Simulation summary

According to PET-OMAD-S (machine-learned potential), cubic LiMg2Pt in No. 225 (biaxial ε∥ = +1%, (001) plane) has a strain energy per atom of 0.808 meV/atom and a direction-averaged in-plane stress σip (positive for tension) of 0.812 GPa.
According to PBE, monoclinic Cd4SbB3O10 in No. 8 has a V/N of 12.8 Å³ per atom.
At the r²SCAN level, tetragonal Ag6InSn in No. 123 (biaxial ε∥ = -4.5%, (001) plane) shows a V/N of 18.0 Å³ per atom.
At the optB88-vdW level, monoclinic MgCu2CoO4 in No. 6 shows a magnetic moment per atom of 0.00 μB/atom.
According to PBE+U, rhombohedral TiBiFe2O6 in No. 146 has a magnetic moment per atom of 0.10 μB/atom.
At the PBE level, hexagonal RhCo in No. 187 (biaxial ε∥ = +2%, (0001) plane) shows an ε⊥ (normal to the (0001) plane) of -1.232 %.
According to PBE, hexagonal BaSrMn2O6 in No. 187 (ferromagnetic) (remark: doubtful: the gap is so narrow that the bands may be inverted) has a harmonic average of the effective mass of holes over crystal directions of 2.912 mₑ.
At the MACE-MPA-0 (machine-learned potential) level, tetragonal LaFeSi in No. 129 (-0.5% [110] uniaxial strain) shows a V/N of 19.5 Å³ per atom.
At the LDA level, tetragonal HfSc2Fe in No. 123 shows a formation enthalpy of -0.07 eV per atom.
At the LDA level, orthorhombic ordered Si0.5Sn0.5 in No. 51 (-1% [010] uniaxial strain) shows a V/N of 26.0 Å³ per atom.
According to PBE, BaMg2Bi2 in P-3m1 has a lattice parameter along the a axis of 4.919 Å, a c-axis lattice parameter of 8.328 Å, a mass density of 5.746 g/cm3, an average nearest-neighbor distance of 3.104 Å, a shortest Ba–neighbor distance in the first coordination shell of 3.594 Å and a d_max from Ba to its first coordination shell of 3.594 Å. In the lab, it shows a = 4.86, c = 8.22 Å (diffraction) and a density of 5.95 g/cm³ (Al2CaSi2 type, X-ray density).
According to PBEsol, PbFCl-type NdOCl (+0.5% [100] uniaxial strain) has a magnetic moment per atom of 1.00 μB/atom.
At the r²SCAN level, monoclinic Lu4TiO4Se4 in No. 12 (remark: doubtful: it includes the strain energy of another functional's geometry) shows a formation enthalpy of -2.98 eV per atom.
At the LDA level, tetragonal CaFCl in No. 129 (biaxial ε∥ = -1.5%, (001) plane) (remark: doubtful) shows a harmonic average of the effective mass of holes over crystal directions of 1.491 mₑ.
At the PBE level, monoclinic NdFe3B4 in No. 6 shows a V/N of 10.5 Å³ per atom.
At the revPBE level, HfZr3O8 in P-4m2 shows a V/N of 11.8 Å³ per atom.
According to PBE, orthorhombic Li2HOI in No. 62 (shear strain of +1.8% between the [100] and [010] directions) (remark: without LO-TO splitting) has a top zone-centre optical mode of 3564 cm^-1.
At the GFN1-xTB (tight binding) level, wurtzite Si0.5Ge0.5 (+1% [1-100] uniaxial strain) (remark: without LO-TO splitting) shows a top zone-centre optical mode of 331 cm^-1. Experimentally, Si0.5Ge0.5 (diamond-type random alloy, Fd-3m) has a highest zone-centre phonon of 490 cm⁻¹ (film, 300 K, Raman scattering).
According to PBE, a sheet of W2Se3O has a minimum optical phonon frequency ω_min at the Γ point (imaginary modes negative) of 110.4 cm^-1.
At the PET-OMat-S (machine-learned potential) level, tetragonal Pd3PtNiSi5 in No. 99 (remark: without LO-TO splitting) shows a top zone-centre optical mode of 352 cm^-1.
According to PBEsol, trigonal Cu2InGaO4 in No. 164 (-1% [0001] uniaxial strain) has a lattice parameter along the a axis of 3.151 Å, a c-axis lattice parameter of 11.43 Å, a mass density of 6.349 g/cm3, an average nearest-neighbor distance of 1.890 Å, a shortest In–neighbor distance in the first coordination shell of 2.142 Å and a d_max from In to its first coordination shell of 2.142 Å.
At the rev-vdW-DF2 level, cubic LiPdAl2 in No. 225 (P = 5 GPa) shows a V/N of 13.5 Å³ per atom. Measurements on LiPdAl2 (Fm-3m) at ambient pressure find a volume of 13.81 Å³/atom (diffraction).
According to PBE, hexagonal Cs2Cd3As2Se in No. 191 has a V/N of 61.9 Å³ per atom.
At the LDA level, tetradymite-type Sb2SeTe2 (+1.5% [11-20] uniaxial strain) (remark: without LO-TO splitting) shows a top zone-centre optical mode of 178 cm^-1. In the lab, unstrained Sb2SeTe2 (rhombohedral tetradymite-type, R-3m) shows a highest zone-centre phonon of 168 cm⁻¹ (300 K, polarised micro-Raman).
According to PBEsol, hexagonal ordered Ti0.5Zr0.5C in No. 186 has a formation enthalpy of -0.39 eV per atom.
At the PBE+D3(BJ) level, hexagonal GaAlBN3 in No. 186 shows a lattice parameter along the a axis of 2.998 Å, a c-axis lattice parameter of 20.61 Å, a mass density of 3.094 g/cm3 and an average nearest-neighbor distance of 1.732 Å.
At the PBE level, cubic HfNiGe in No. 216 shows an effective mass of electrons of 0.63 mₑ.
At the PET-OMat-S (machine-learned potential) level, rhombohedral BaTi2HfO6 in No. 155 shows a V/N of 12.6 Å³ per atom.
According to PBE, pyrochlore Lu2Hf2O7 in Fd-3m has a minimum optical phonon frequency ω_min at the Γ point (imaginary modes negative) of -38.72 cm^-1.
According to PBEsol, rhombohedral AgFeAsCl in No. 160 (remark: not the ground state) has a density of electronic states g(E) within roughly 0.2 eV on either side of the Fermi level of 0.554 states/eV per atom, a Fermi velocity averaged over the Fermi surface of 2.036 10⁵ m/s, a DOS spin polarization near EF of -75.91 % and a largest local magnetic moment (spin contribution) of 1.241 μ_B.
According to LAK, hexagonal HfTaN2 in No. 187 (fixed HfWN2 cell) has a density of electronic states g(E) within roughly 0.2 eV on either side of the Fermi level of 0.489 states/eV per atom and a Fermi velocity averaged over the Fermi surface of 3.556 10⁵ m/s.
At the r²SCAN level, a nanosheet of NbSSe (remark: doubtful) shows an E_vac − EF of 5.94 eV.